PBEsol run on LaIr2Si2 (P4/nmm), +1% uniaxial strain along [001] finished: lattice constant a = 4.161 Å, c lattice constant = 10.02 Å, ρ_calc = 11.10 g cm⁻³, average nearest-neighbor distance = 2.586 Å, shortest La–neighbor distance in the first coordination shell = 3.167 Å, largest La–ligand distance in the first coordination shell = 3.301 Å [expt.: unstrained LaIr2Si2 (P4/nmm): a = 4.187, c = 9.938 Å (powder XRD)]
PBEsol run on R-Nb2O5 (C2/m), +1% uniaxial strain along [100] finished: lattice constant a = 13.00 Å, b = 3.804 Å, c lattice constant = 3.949 Å, ρ_calc = 4.521 g cm⁻³, average nearest-neighbor distance = 1.862 Å, shortest Nb–neighbor distance in the first coordination shell = 1.790 Å [expt.: unstrained Nb2O5 (phase not stated): density = 4.47 g/cm³ (theoretical (fully dense))]
PBEsol run on TiSiC2 (R3m, #160), under uniaxial strain of +0.8% in the [0001] direction finished: lattice constant a = 3.163 Å, c lattice constant = 16.11 Å, ρ_calc = 3.566 g cm⁻³, average nearest-neighbor distance = 1.932 Å, shortest C–neighbor distance in the first coordination shell = 1.909 Å, largest C–ligand distance in the first coordination shell = 2.081 Å
PBE+D3(BJ) run on Os2Se3Te (P3m1, #156) finished: lattice constant a = 3.498 Å, c lattice constant = 11.94 Å, ρ_calc = 9.777 g cm⁻³, average nearest-neighbor distance = 2.523 Å
PBEsol run on ZrTiO4 (P2/c) finished: lattice constant a = 5.477 Å, b = 5.494 Å, c lattice constant = 5.761 Å, ρ_calc = 4.400 g cm⁻³, average nearest-neighbor distance = 1.947 Å, β angle of the conventional unit cell = 117.8 degrees [expt.: ZrTiO4 (orthorhombic, Pbcn): density = 5.15 g/cm³ (theoretical density from unit cell)]
PBEsol run on IrAl5 (R-3c), -0.8% biaxial strain in the (0001) plane finished: lattice constant a = 4.634 Å, c lattice constant = 28.68 Å, ρ_calc = 6.111 g cm⁻³, average nearest-neighbor distance = 2.663 Å, shortest Ir–neighbor distance in the first coordination shell = 2.678 Å, largest Ir–ligand distance in the first coordination shell = 2.837 Å
LDA run on BaSrTiSnO6 (Pmmm, #47), +2.4% (100) biaxial strain finished: lattice constant a = 3.939 Å, b = 5.755 Å, c lattice constant = 5.779 Å, ρ_calc = 6.179 g cm⁻³, average nearest-neighbor distance = 2.149 Å, shortest Sr–neighbor distance in the first coordination shell = 2.809 Å
PBEsol run on TiWAl (P-6m2, #187) finished: lattice constant a = 4.495 Å, c lattice constant = 2.664 Å, ρ_calc = 9.216 g cm⁻³, average nearest-neighbor distance = 2.618 Å, shortest Ti–neighbor distance in the first coordination shell = 2.595 Å, largest Ti–ligand distance in the first coordination shell = 2.917 Å